First-principles data

| formula | symmetry | case | method | mean atomic volume [Å3/atom] | experiment |
|---|---|---|---|---|---|
| zinc blende GaBi | - | - | PBE+D3 | 32.9 | - |
| HfTa2MoC4 | R3m, #160 | uniaxial strain ∥ [1-100]: +3% | MACE-MPA-0 (machine-learned potential) | 11.4 | - |
| EuZnBr4 | I41/a, #88 | - | PBE+U | 31.0 | - |
| Cu3S2Se | P-6m2 | +2.4% uniaxial strain along [0001] | PBEsol | 17.5 | - |
| CoCrO4 | Pnma, #62 | - | SevenNet-0 (machine-learned potential) | 13.1 | CoCrO4 (Cmcm): volume = 11.92 Å³/atom (diffraction) |
| Pb3Ti2SnO9 | Pm, #6 | - | PBEsol | 12.9 | - |
| Rb2PbSnF6 | P4/mmm, #123 | - | SevenNet-0 (machine-learned potential) | 22.3 | - |
| ordered Ta0.5Nb0.5SeTe | P3m1, #156 | - | r2SCAN+D3(BJ) | 24.7 | - |
| PtAs2 | Pa-3 | - | SevenNet-l3i5 (machine-learned potential) | 18.6 | volume = 17.70 Å³/atom (diffraction) |
| Ru2CoNi2Si10 | R3m, #160 | - | vdW-DF-C09 | 13.9 | - |
| NiSi2 | Fm-3m | -1% biaxial strain in the (001) plane | GFN1-xTB (tight binding) | 15.0 | unstrained NiSi2 (Fm-3m): volume = 13.17 Å³/atom (diffraction) |
| InGaAs2 | R-3m | +0.8% biaxial strain in the (0001) plane | PBE | 21.8 | - |